First-principles data

At the PET-MAD-S 1.6 (machine-learned potential) level, BaH3In3Ra2Si3 [R3, no. 146] shows a volume of 24.9 Å³ per atom.

According to r2SCAN, ordered Hg0.4Zn0.6S0.4Te0.6 [R3m, no. 160] ([1-100] axis strained uniaxially by +3%) has a volume of 27.8 Å³ per atom.

According to WC, Ag2In2MgSr [P-3m1, no. 164] has a volume of 24.1 Å³ per atom.

According to PBEsol, Al2Ca2Zn5 [P4/mmm, no. 123] has a volume of 19.2 Å³ per atom.

According to MS2, Al7P6Sb [Cm, no. 8] (2 GPa) has a volume of 21.0 Å³ per atom.

At the PBEsol level, Hg4S2Se4SnZn [Cm, no. 8] shows a volume of 26.9 Å³ per atom.

According to HSE06+D3, C6H16O14 [P-1] has a volume of 7.2 Å³ per atom. In the lab, C6H16O14 (P-1) shows a volume of 7.50 Å³/atom (295 K, diffraction).

According to r2SCAN, SiSnZr3 [Cmmm, no. 65] has a volume of 20.8 Å³ per atom.

According to MACE-MPA-0 (machine-learned potential), GeS2 [I-42d, no. 122] (+1% (100) biaxial strain) has a volume of 25.7 Å³ per atom. When unstrained GeS2 (I-42d) is measured, the volume is 22.88 Å³/atom (diffraction).

At the PBEsol level, Ni3Ta2 [P4/nmm, no. 129] (-0.5% (001) biaxial strain) shows a volume of 13.2 Å³ per atom.

According to PET-OMat-S (machine-learned potential), ordered ZrTa1.5Nb0.5N [P4mm, no. 99] (-1.6% (001) biaxial strain) has a volume of 15.2 Å³ per atom.

According to HSE06, Sc3Rh2Pt [P4/mmm] (remark: doubtful: the k-mesh, or the interpolation on it, may be too coarse) has a volume of 16.9 Å³ per atom.